Computed values

When HfZrNbN3 in Imm2, no. 44 (-0.8% biaxial strain in the (001) plane) is calculated with PET-OMAD-S (machine-learned potential), the V/N is 11.1 Å3/atom. We ran PBE+U on distorted inverse spinel LiCuVO4 and found that its magnetic moment per atom is 0.14 μB/atom. In experiments on it, the saturation moment per atom is 0.1643 μB (single crystal, in a saturating field, along c, 1.3 K, pulsed-field magnetisation). When TaCuBr2F in P2/m (on the lattice of VCuBr2F) is calculated with AM05+U (remark: doubtful: a missing or small moment may come from starting with too little spin, or none), the electronic DOS in a window of about ±0.2 eV centered on the Fermi energy is 0.940 states/eV per atom. We ran PET-OMat-S (machine-learned potential) on LiAsSe2 in R-3m (remark: without LO-TO splitting) and found that its highest optical phonon frequency at Γ is 264 cm^-1.